Calculated properties

With the study of doping limits (r2SCAN+rVV10, against HSE06's band edges), we obtain for S₃SeW₂ in P6₃/mmc a p-type doping limit above the valence-band top of -1.72 eV and a n-type doping limit below the conduction-band bottom of -1.06 eV. With DFT (r2SCAN), we obtain for Co₃RuTa₂ in P6₃/mmc a bulk modulus of 219 GPa. With hybrid DFT (HSE06), we obtain for S₁₂Te₂W₇ in Cm a calculated least direct gap of 2.00 eV. With DFT (r2SCAN), we obtain for BaGeY in Pnma a volume of 31.6 Å³ per atom. Calculations on the (0001) face of Al₂C₂TaTi₂ in R3̄m (sites: 2) with the study of adsorption in the RPA (on RPBE's orbitals and structures) yield an energy of CO on one atom less that at its best other site, in the RPA of 0.47 eV. With DFT (r2SCAN), we obtain for GaO₄V in I4̄3d a density of 2.71 g/cm³, an energy above competing phases of 37 meV/atom and a cohesive energy of 5.44 eV/atom. Calculations on Ga₂Hg₃S₆ in P3₁ (without spin polarization) with DFT (r2SCAN) yield a density of 5.92 g/cm³ and a cohesive energy of 2.73 eV/atom. With the study of adsorption in HSE06 (starting from r2SCAN's structures), we obtain for the (0001) face of KN₁₆Si₈TiW₃ in P6̄m2 an adsorption energy of O by HSE06 of 3.10 eV. Calculations on Tl9GaTi3O12 in P1 with DD-r2SCANH with spin-orbit coupling yield a calculated band gap of 2.84 eV. Calculations on AgCs₂S₃TeV in Cc with r2SCAN+rVV10 yield a formation energy of -1.06 eV per atom. With DFT (r2SCAN), we obtain for Au₃Zn in R3̄m a volume of 16.8 Å³ per atom. Experimentally, Au3Zn (Cmce) has a volume of 16.26 Å³/atom (diffraction). With DFT (r2SCAN), we obtain for CuInGaO4 in P21/m a calculated band gap of 0.82 eV. With DFT (r2SCAN), we obtain for Be₂MgO₈P₂ in P2₁/c a shear modulus of 73 GPa and a Young's modulus of 177 GPa. Calculations on CoS₃Sb in R3̄ with DFT (r2SCAN) yield a volume of 21.5 Å³ per atom. With DFT (r2SCAN), we obtain for the (103) face of CuGaTe₄Zn₂ in I4̄ a surface energy of 0.44 J/m². With DFT (r2SCAN), we obtain for TiNb3Re2B4 in Pmm2 a formation energy of -0.68 eV per atom.